{"formula": "DyPtAs", "sg": "P63/mmc", "xc": "r2SCAN", "density [g/cc]": 11.97, "energy relative to competing phases [meV atom⁻¹]": -17, "DOS(EF) [per eV per atom]": 0.22}
{"formula": "tetragonal TiNdGe", "sg": "P4/nmm", "xc": "r2SCAN", "bulk modulus B0 [GPa]": 79}
{"formula": "orthorhombic IrCo (101) surface", "sg": "Pmma", "xc": "r2SCAN", "surface energy per unit area [J/m²]": 2.46}
{"formula": "Zr3N4", "sg": "Pnma", "observed": "Zr3N4 (Pnma): Young's modulus 171.5 GPa (film, mean of five paired hardness and modulus readings)", "xc": "r²SCAN+D4", "modulus of elasticity in shear [GPa]": 99, "Young's modulus [GPa]": 257}
{"formula": "orthorhombic RhNbGe (112) surface", "sg": "Pnma", "xc": "r2SCAN", "surface energy per unit area [J/m²]": 2.02}
{"formula": "tetragonal Mg2LaPN4", "sg": "I-42m", "xc": "r2SCAN", "average volume per atom [Å^3/atom]": 12.3}
{"formula": "monoclinic PtCuTe4", "sg": "P2/m", "xc": "r2SCAN", "heat of formation [eV atom⁻¹]": -0.21}
{"formula": "Ba3BiAs4", "sg": "Immm", "case": "(011) surface", "xc": "r²SCAN+rVV10", "work function [eV]": 2.89}